{"formula": "ZrMn4Al8", "sg": "I4/mmm, tetragonal", "xc": "r²SCAN", "net moment [μB per atom]": 0.74}
{"formula": "titanium dioxide-II", "sg": "Pbcn, orthorhombic", "xc": "GGA-PBE", "energy of formation [eV per atom]": -3.02, "lab value": "TiO2 (phase not stated): formation enthalpy = -944.7 kJ/mol (298 K)"}
{"formula": "Na2BaSi2N4", "sg": "C2, monoclinic", "xc": "HSE", "net moment [μB per atom]": 0.00}
{"formula": "magnesium aluminate", "sg": "R3m, rhombohedral", "xc": "r²SCAN", "shear modulus [GPa]": 114, "Young's modulus [GPa]": 287, "lab value": "MgAl2O4 (Fd-3m): Young's modulus = 273 GPa (ceramic); MgAl2O4 (spinel, Fd-3m): shear modulus = 108 GPa (single crystal, 298 K, Hill average from single-crystal elastic constants)"}
{"formula": "NaMnWBr6", "sg": "P312", "xc": "r2SCAN+U", "largest atomic moment [μB]": 4.60, "magnetisation [T]": 0.10, "lead of parallel spins over the best other order [meV per magnetic atom]": -7}
{"formula": "RbBeAuS2", "sg": "Cccm, orthorhombic", "xc": "HSEsol", "volume [Å³ per atom]": 22.4}
{"formula": "Cs2EuCdSb2", "sg": "Pmc2_1, orthorhombic", "xc": "r2SCAN+rVV10", "remark": "the magnetic order is undecided", "largest atomic moment [μB]": 6.91, "magnetisation [T]": 0.38, "size of the spin polarisation at Fermi level [%]": 83, "lead of parallel spins over the best other order [meV per magnetic atom]": 0.0}
{"formula": "HfZr2VAl3", "sg": "P-6m2, hexagonal", "xc": "r²SCAN", "largest atomic moment [μB]": 2.08, "magnetisation [T]": 0.10, "size of the spin polarisation at Fermi level [%]": 27, "lead of parallel spins over the best other order [meV per magnetic atom]": 22}
{"formula": "BiPoI", "sg": "P3m1, trigonal", "xc": "r2SCAN+rVV10", "volume [Å³ per atom]": 39.2}
{"formula": "CsFe2As2", "sg": "I4/mmm, tetragonal", "xc": "DFT-LDA", "remark": "the magnetic order is undecided", "largest atomic moment [μB]": 0.68, "magnetisation [T]": 0.14, "size of the spin polarisation at Fermi level [%]": 63, "lead of parallel spins over the best other order [meV per magnetic atom]": 0.0}
{"formula": "MnAlN2", "sg": "I-42d", "xc": "r²SCAN", "volume [Å³ per atom]": 10.9}
{"formula": "OsOF3", "sg": "I4/m", "xc": "r2SCAN+rVV10", "calculated least direct gap [eV]": 0.14}
{"formula": "BiZnO2Cl", "sg": "P2_1, monoclinic", "xc": "HSE06+D3", "energy of formation [eV per atom]": -1.31}
{"formula": "BeAl2O4", "sg": "P21/m", "xc": "r²SCAN", "net moment [μB per atom]": 0.00}
{"formula": "FLiBe", "sg": "Pmn2_1, orthorhombic", "xc": "DD-r2SCANH", "calculated band gap [eV]": 14.38}
{"formula": "molybdenum trioxide", "sg": "P4/nmm, tetragonal", "xc": "DD-r2SCANH with spin-orbit coupling", "calculated band gap [eV]": 1.00, "lab value": "MoO3 (α): band gap = 3.0 eV (approximate, reported values vary from 2.7 to 3.2 eV)"}
{"formula": "copper ferrite", "sg": "Cm, monoclinic", "xc": "r²SCAN", "energy of formation [eV per atom]": -1.36, "lab value": "CuFe2O4 (phase not stated): formation enthalpy = -231.35 kcal/mol (298 K)"}
{"formula": "LiCrMo2O8", "sg": "C2/m", "xc": "r2SCAN+U", "energy of formation [eV per atom]": -2.10}
{"formula": "RbCo4O8", "sg": "I4/m", "xc": "r²SCAN", "density [g/cm³]": 5.80, "energy above competing phases [meV/atom]": -21, "cohesive energy [eV/atom]": 4.59, "states at Fermi level [per eV per atom]": 0.17}
{"formula": "HoLuS3", "sg": "R32, rhombohedral", "xc": "HSE", "remark": "4f levels left out", "calculated least direct gap [eV]": 3.66}
{"formula": "MnZrO3", "sg": "R3c, rhombohedral", "xc": "r2SCAN+U+rVV10", "largest atomic moment [μB]": 4.15, "magnetisation [T]": 0.00, "lead of parallel spins over the best other order [meV per magnetic atom]": -29}
{"formula": "aluminum tetraoxycarbide", "sg": "Cmc2_1, orthorhombic", "xc": "r²SCAN", "volume [Å³ per atom]": 12.4, "lab value": "volume = 12.46 Å³/atom (diffraction)"}
{"formula": "TlIrO2", "sg": "R-3m, rhombohedral", "xc": "HSE06+D3", "calculated least direct gap [eV]": 1.04, "density [g/cm³]": 13.30, "energy above competing phases [meV/atom]": 79}
{"formula": "Cs2CdGeS4", "sg": "C2, monoclinic", "xc": "GGA-PBE", "density [g/cm³]": 3.44, "cohesive energy [eV/atom]": 3.16}
{"formula": "Cs5K2Fe2F11", "sg": "Cm", "xc": "r2SCAN+U", "largest atomic moment [μB]": 3.48, "magnetisation [T]": 0.00, "lead of parallel spins over the best other order [meV per magnetic atom]": -30}
{"formula": "potassium pentafluorotellurate", "sg": "I4mm, tetragonal", "xc": "PBE0", "calculated least direct gap [eV]": 7.77, "density [g/cm³]": 2.29, "energy above competing phases [meV/atom]": 38, "lab value": "KTeF5 (Pbcm): density = 3.547 g/cm³ (single crystal, 298 K, X-ray density)"}
{"formula": "Cs2AgNiF6", "sg": "P4/mmm, tetragonal", "xc": "r2SCAN+U", "calculated least direct gap [eV]": 0.17}
{"formula": "Cs2RbBr3", "sg": "P4/mmm, tetragonal", "case": "start: r²SCAN", "xc": "GW (G0W0@r2SCAN)", "calculated band gap [eV]": 7.25}
{"formula": "Pd2AuBi", "sg": "Fm-3m, cubic", "xc": "r²SCAN", "shear modulus [GPa]": 22, "Young's modulus [GPa]": 62}
{"formula": "LaAuSb", "sg": "P6_3mc, hexagonal", "xc": "r²SCAN", "density [g/cm³]": 9.26, "energy above competing phases [meV/atom]": 81, "cohesive energy [eV/atom]": 4.34, "states at Fermi level [per eV per atom]": 0.43}
{"formula": "Yb4Bi3", "sg": "I-43d, cubic", "xc": "r2SCAN+rVV10", "density [g/cm³]": 10.45, "energy above competing phases [meV/atom]": -127, "cohesive energy [eV/atom]": 3.44, "states at Fermi level [per eV per atom]": 1.98}
{"formula": "copper manganite", "sg": "Imma, orthorhombic", "xc": "r2SCAN+U", "volume [Å³ per atom]": 10.7, "lab value": "CuMn2O4 (Fd-3m): volume = 10.25 Å³/atom (diffraction)"}